Task: estimate the r2SCAN0 result for half-Heusler HoNiSb.
Answer: mean atomic volume 20 Å3/atom
When it is measured, the volume is 20.46 Å³/atom (diffraction).

Q: What does r2SCAN give for MnPS3 [C2/m]?
A: The mean atomic volume is 21 Å3/atom.

Q: What does LDA give for Heusler Ru$_{2}$MnGe?
A: The mean atomic volume is 13 Å3/atom.

Q: What does PBE give for monoclinic TaNi$_{3}$?
A: The mean atomic volume is 12 Å3/atom.
As measured, TaNi3 (Pmmn) has a volume of 12.34 Å³/atom (diffraction).